First-principles data

- SnGe3Te4 in Cm, #8, under biaxial strain of -0.5% in the (001) plane: DFT (r2SCAN) lattice parameter a 7.797 Å, lattice parameter b 4.237 Å, c-axis length 14.44 Å, crystal density 6.046 g/cm3, mean nearest-neighbour distance 2.843 Å, distance from germanium to the closest atom in its first coordination shell 2.811 Å
- ZrTiVN3 in P3m1, #156, uniaxial [1-100] strain of -1.6%: DFT (r2SCAN) lattice parameter a 3.033 Å, c-axis length 7.461 Å, crystal density 6.420 g/cm3, mean nearest-neighbour distance 2.118 Å, distance from nitrogen to the closest atom in its first coordination shell 2.080 Å, largest N–ligand distance in the first coordination shell 2.254 Å
- CdTiO2Se in P4/mmm, #123: DFT-PBEsol lattice parameter a 3.799 Å, c-axis length 5.330 Å, crystal density 5.854 g/cm3, mean nearest-neighbour distance 2.210 Å
- MgZnO2 in P3m1, +2% biaxial strain in the (0001) plane: DFT-PBEsol lattice parameter a 3.333 Å, c-axis length 4.994 Å, crystal density 4.207 g/cm3, mean nearest-neighbour distance 1.987 Å, distance from magnesium to the closest atom in its first coordination shell 1.981 Å, largest Mg–ligand distance in the first coordination shell 2.002 Å
- Ti5Nb in Pmmm, #47: DFT-PBE lattice parameter a 2.948 Å, lattice parameter b 3.960 Å, c-axis length 8.955 Å, crystal density 5.277 g/cm3, mean nearest-neighbour distance 2.877 Å, distance from titanium to the closest atom in its first coordination shell 2.860 Å
- Ta2W2MoN5 in C2, #5, P = 2 GPa: DFT-PBEsol lattice parameter a 6.393 Å, lattice parameter b 4.980 Å, c-axis length 6.423 Å, crystal density 14.54 g/cm3, mean nearest-neighbour distance 2.173 Å, distance from nitrogen to the closest atom in its first coordination shell 2.168 Å
- Zn2AsBr in P2, #3, under biaxial strain of +1.6% in the (001) plane: PBE+D3(BJ) lattice parameter a 7.157 Å, lattice parameter b 4.175 Å, c-axis length 9.303 Å, crystal density 5.118 g/cm3, mean nearest-neighbour distance 2.424 Å, distance from arsenic to the closest atom in its first coordination shell 2.382 Å
- BN in P-6m2, #187, under biaxial strain of -0.8% in the (0001) plane: rev-vdW-DF2 lattice parameter a 2.490 Å, crystal density 2.370 g/cm3, mean nearest-neighbour distance 1.438 Å, distance from boron to the closest atom in its first coordination shell 1.438 Å, largest B–ligand distance in the first coordination shell 1.438 Å, strain perpendicular to the (0001) plane -0.045 % [expt.: unstrained BN (phase not stated): density 2.2 g/cm³ (vapour-deposited, anisotropic); unstrained BN (α-BN, graphite type, P-6m2): a = 2.504, c = 6.674 Å]
- Cu6SnGe in Pmm2, #25, uniaxial [010] strain of -0.8%: DFT-PBE lattice parameter a 4.293 Å, lattice parameter b 5.494 Å, c-axis length 4.689 Å, crystal density 8.598 g/cm3, mean nearest-neighbour distance 2.628 Å, distance from germanium to the closest atom in its first coordination shell 2.636 Å
- Si2N2O in Cmc21, #36, uniaxial [010] strain of +2%: DFT-PBE lattice parameter a 8.918 Å, lattice parameter b 5.659 Å, c-axis length 4.887 Å, crystal density 2.698 g/cm3, mean nearest-neighbour distance 1.677 Å, distance from silicon to the closest atom in its first coordination shell 1.639 Å [expt.: Si2N2O (Cmc21): a = 8.843, b = 5.473, c = 4.835 Å (on the paper's own axes); unstrained Si2N2O (orthorhombic, Cmc21): density 2.81 g/cm³ (theoretical (full) density)]
- Ti8CN3 in P2/m, #10, uniaxial [010] strain of +1.5%: DFT (r2SCAN) lattice parameter a 4.950 Å, lattice parameter b 3.101 Å, c-axis length 9.879 Å, crystal density 4.785 g/cm3, mean nearest-neighbour distance 2.076 Å, distance from carbon to the closest atom in its first coordination shell 2.095 Å
- brookite TiO2 in Pbca, #61, under biaxial strain of -0.8% in the (010) plane: DFT-PBEsol lattice parameter a 5.085 Å, lattice parameter b 9.257 Å, c-axis length 5.400 Å, crystal density 4.174 g/cm3, mean nearest-neighbour distance 1.876 Å, distance from oxygen to the closest atom in its first coordination shell 1.857 Å [expt.: TiO2 (oP24, Pbca): a = 9.19 Å (on the paper's own axes); unstrained TiO2 (brookite, Pbca): density 4.14 g/cm³ (printed as specific gravity)]
- AgScSe2 in I41/amd: DFT-PBE lattice parameter a 5.487 Å, c-axis length 12.07 Å, crystal density 5.679 g/cm3, mean nearest-neighbour distance 2.718 Å [expt.: AgScSe2 (orthorhombic, AgErSe2 type, P212121): density 5.33 g/cm³ (X-ray density)]
- Cd5Zn3Te8 in Cm, #8: DFT-PBE lattice parameter a 29.93 Å, lattice parameter b 4.554 Å, c-axis length 7.919 Å, crystal density 5.497 g/cm3, mean nearest-neighbour distance 2.749 Å, β (conventional cell) 95.22 deg
- CuCrOS in Pm: DFT-PBEsol lattice parameter a 5.447 Å, lattice parameter b 3.182 Å, c-axis length 5.801 Å, crystal density 5.407 g/cm3, mean nearest-neighbour distance 2.032 Å, β (conventional cell) 91.90 deg
- NaLiNbO2 in P3m1, at 5 GPa: DFT-PBE lattice parameter a 2.897 Å, c-axis length 8.265 Å, crystal density 4.280 g/cm3, mean nearest-neighbour distance 2.096 Å, distance from oxygen to the closest atom in its first coordination shell 1.931 Å, largest O–ligand distance in the first coordination shell 2.280 Å
- CeAu4Si2 in Cmmm, -1.5% biaxial strain in the (100) plane: DFT-PBE lattice parameter a 4.449 Å, lattice parameter b 13.76 Å, c-axis length 4.304 Å, crystal density 12.41 g/cm3, mean nearest-neighbour distance 2.559 Å, distance from silicon to the closest atom in its first coordination shell 2.327 Å
- MgCd2ZnSe4 in Amm2, #38: DFT-PBEsol lattice parameter a 4.195 Å, lattice parameter b 8.410 Å, c-axis length 11.86 Å, crystal density 5.004 g/cm3, mean nearest-neighbour distance 2.522 Å, distance from cadmium to the closest atom in its first coordination shell 2.613 Å
- TlAuNAs in R3m, #160, P = 3 GPa: DFT-PBEsol lattice parameter a 3.562 Å, c-axis length 21.31 Å, crystal density 10.44 g/cm3, mean nearest-neighbour distance 2.244 Å, avg. 1NN shell distance (As site) 2.518 Å
- paraelectric LiNbO3 in R-3c, #167: DFT-PBE lattice parameter a 5.223 Å, c-axis length 13.79 Å, crystal density 4.520 g/cm3, mean nearest-neighbour distance 1.989 Å [expt.: a = 5.138, c = 13.499 Å (diffraction); LiNbO3 (R3c): density 4.63 g/cm³ (single crystal)]
- Nb2O5 in Pbam, #55: DFT-PBE lattice parameter a 5.738 Å, lattice parameter b 12.15 Å, c-axis length 3.588 Å, crystal density 3.530 g/cm3, mean nearest-neighbour distance 1.855 Å, distance from niobium to the closest atom in its first coordination shell 1.799 Å [expt.: Nb2O5 (phase not stated): density 4.7 g/cm³]
- Fe5NiO8 in R-3m, #166: DFT-PBE (remark: not the ground state; doubtful) lattice parameter a 5.758 Å, c-axis length 14.41 Å, crystal density 5.608 g/cm3, mean nearest-neighbour distance 1.930 Å
- RbDyPdO3 in Imm2, #44: DFT-PBEsol lattice parameter a 3.517 Å, lattice parameter b 3.986 Å, c-axis length 12.41 Å, crystal density 7.679 g/cm3, mean nearest-neighbour distance 2.128 Å
- β′-AgZn in Pm-3m, #221, uniaxial [111] strain of -1%: DFT (r2SCAN) lattice parameter a 3.137 Å, crystal density 9.318 g/cm3, mean nearest-neighbour distance 2.694 Å, distance from silver to the closest atom in its first coordination shell 2.694 Å, largest Ag–ligand distance in the first coordination shell 2.725 Å, ⟨ε⊥⟩ 0.275 % [expt.: unstrained AgZn (CsCl type, Pm-3m): a = 3.156 Å]
- MgNi3O4 in R-3m, #166, under biaxial strain of +2.4% in the (11-20) plane: DFT-PBEsol lattice parameter a 5.930 Å, c-axis length 7.317 Å, crystal density 6.046 g/cm3, mean nearest-neighbour distance 2.072 Å, distance from magnesium to the closest atom in its first coordination shell 2.072 Å, largest Mg–ligand distance in the first coordination shell 2.117 Å
- Au4N3Cl3 in C2, #5, uniaxial [010] strain of +2%: DFT-PBEsol lattice parameter a 11.83 Å, lattice parameter b 5.718 Å, c-axis length 6.815 Å, crystal density 8.252 g/cm3, mean nearest-neighbour distance 2.122 Å, distance from chlorine to the closest atom in its first coordination shell 2.369 Å
- LaYAl2S6 in R32, #155, under biaxial strain of -1.2% in the (0001) plane: DFT-PBEsol lattice parameter a 6.594 Å, c-axis length 15.32 Å, crystal density 4.095 g/cm3, mean nearest-neighbour distance 2.433 Å, distance from yttrium to the closest atom in its first coordination shell 2.661 Å, largest Y–ligand distance in the first coordination shell 2.661 Å
- Ni3Cu3Sn2 in Pm, #6, P = 9 GPa: DFT-PBE lattice parameter a 5.255 Å, lattice parameter b 4.248 Å, c-axis length 5.299 Å, crystal density 9.686 g/cm3, mean nearest-neighbour distance 2.540 Å, distance from nickel to the closest atom in its first coordination shell 2.534 Å
- InS in P-6m2, #187, under biaxial strain of -1.5% in the (0001) plane: PBE+D3(BJ) lattice parameter a 3.813 Å, c-axis length 16.18 Å, crystal density 4.790 g/cm3, mean nearest-neighbour distance 2.515 Å, distance from indium to the closest atom in its first coordination shell 2.515 Å, largest In–ligand distance in the first coordination shell 2.782 Å [expt.: unstrained InS (Pnnm): density 5.18 g/cm³]
- Li5Sb in R32, #155, under biaxial strain of +0.8% in the (0001) plane: DFT-PBE lattice parameter a 5.157 Å, c-axis length 14.57 Å, crystal density 2.323 g/cm3, mean nearest-neighbour distance 2.888 Å, distance from lithium to the closest atom in its first coordination shell 2.875 Å, largest Li–ligand distance in the first coordination shell 3.146 Å
- SnGe3Si2N8 in Pm: DFT-PBE lattice parameter a 7.967 Å, lattice parameter b 3.111 Å, c-axis length 8.075 Å, crystal density 4.740 g/cm3, mean nearest-neighbour distance 1.817 Å, β (conventional cell) 117.9 deg
- Sn4S5Se3 in R3m, #160, uniaxial [1-100] strain of -1.5%: DFT (r2SCAN) lattice parameter a 7.418 Å, c-axis length 18.57 Å, crystal density 4.862 g/cm3, mean nearest-neighbour distance 2.603 Å, distance from tin to the closest atom in its first coordination shell 2.563 Å, largest Sn–ligand distance in the first coordination shell 2.711 Å